PbGeTeO6 in P-6c2 | DFT-PBEsol | mean atomic volume: 14 Å^3/atom
Rh3AgCu4 in Cm | SevenNet-0 (machine-learned potential) | mean atomic volume: 14 Å^3/atom
BaAgAl3 in I4mm | DFT-PBEsol | mean atomic volume: 23 Å^3/atom
CoNiPt2 in Pmmm, Pmmm-ordered, unlike-pair fraction 50% | EAM (force field) | mean atomic volume: 13 Å^3/atom
Ni5Cu in P-6m2 | SevenNet-0 (machine-learned potential) | mean atomic volume: 11 Å^3/atom
Zr2S3Se in Cm | vdW-DF-C09 (remark: doubtful) | mean atomic volume: 18 Å^3/atom
bcc Ni | SevenNet-l3i5 (machine-learned potential) | mean atomic volume: 11 Å^3/atom; vs measured: Ni (Fm-3m): volume = 10.94 Å³/atom (293 K, diffraction)
Co3CuAl2 in P3m1, 4.5 GPa | EAM (force field) (remark: doubtful: it relaxed to a cell whose proportions differ from the given one's by over 8%) | mean atomic volume: 12 Å^3/atom
Mg2Pd6B in Fm-3m, +1.5% uniaxial strain along [110] | DFT-PBEsol | mean atomic volume: 14 Å^3/atom
La3Ru2Zn4 in C2/m | DFT-r2SCAN | mean atomic volume: 22 Å^3/atom
Cu7Al in Fm-3m | PET-OMAD-S (machine-learned potential) | mean atomic volume: 12 Å^3/atom
monoclinic CaGe2O5, (100) biaxial strain, ε = +1.2% | PET-OMat-S+D3(BJ) (machine-learned potential) | mean atomic volume: 12 Å^3/atom; vs measured: unstrained CaGe2O5 (P1): volume = 11.28 Å³/atom (diffraction)
LaGa2 in Fd-3m | DFT-PBEsol | mean atomic volume: 21 Å^3/atom; vs measured: LaGa2 (P6/mmm): volume = 23.72 Å³/atom (293 K, diffraction)
Cu2HgSnSe2Te2 in P1, P1-ordered, unlike-pair fraction 50% | PET-OMAD-S (machine-learned potential) | mean atomic volume: 27 Å^3/atom
C2H8FN4O4P in Cc, ε_[001] = -0.5%, uniaxial | r²SCAN+rVV10 | mean atomic volume: 9 Å^3/atom; vs measured: unstrained C2H8FN4O4P (Cc): volume = 9.40 Å³/atom (120 K, diffraction)
B3 AlSb | SCAN | mean atomic volume: 29 Å^3/atom; vs measured: volume = 28.86 Å³/atom (diffraction)
GaAlAs2 in P3m1 | PET-OMat-S+D3(BJ) (machine-learned potential) | mean atomic volume: 23 Å^3/atom
Cu4InSn2Sb in Pmm2 | DFT-HSE06 | mean atomic volume: 19 Å^3/atom
Pd4AuCuSn4 in Pm, +3.6% uniaxial strain along [010] | DFT-r2SCAN | mean atomic volume: 19 Å^3/atom
rutile SnO2 | DFT-PBEsol | mean atomic volume: 12 Å^3/atom; vs measured: volume = 11.91 Å³/atom (diffraction)
ScPt3Ge in P4mm | DFT-HSE06 | mean atomic volume: 18 Å^3/atom
CaPdPO6 in P312, (0001) biaxial strain, ε = -1.2% | DFT-PBEsol | mean atomic volume: 11 Å^3/atom
CeFeSi2 in Cmcm | DFT (LDA) | mean atomic volume: 16 Å^3/atom
RuWO5 in Amm2, (100) biaxial strain, ε = +1.5% | PET-OMat-S (machine-learned potential) | mean atomic volume: 14 Å^3/atom
IrRu5 in Cmmm | MACE-MPA-0 (machine-learned potential) | mean atomic volume: 14 Å^3/atom
beta-Al2TiO5 in Cmcm, (001) biaxial strain, ε = -1.2% | DFT-r2SCAN | mean atomic volume: 10 Å^3/atom
rock-salt CaO in Fm-3m, -3.6% biaxial strain in the (110) plane | rVV10 | mean atomic volume: 13 Å^3/atom; vs measured: unstrained CaO (Fm-3m): volume = 13.92 Å³/atom (298 K, diffraction)
Sc2Co3Si in P6_3/mmc | SOGGA | mean atomic volume: 13 Å^3/atom; vs measured: volume = 13.96 Å³/atom (diffraction)
Cr8Co in I4/mmm, (001) biaxial strain, ε = +3% | MEAM (force field) | mean atomic volume: 12 Å^3/atom
ZrW2NbC4 in C2/m, (001) biaxial strain, ε = +2.4% | DFT-PBEsol | mean atomic volume: 11 Å^3/atom
Zr2Si in P4/nmm | DFT-PBEsol | mean atomic volume: 19 Å^3/atom; vs measured: Zr2Si (I4/mcm): volume = 19.29 Å³/atom (diffraction)
Cd3ZnS3Se in Amm2 | DFT-r2SCAN | mean atomic volume: 25 Å^3/atom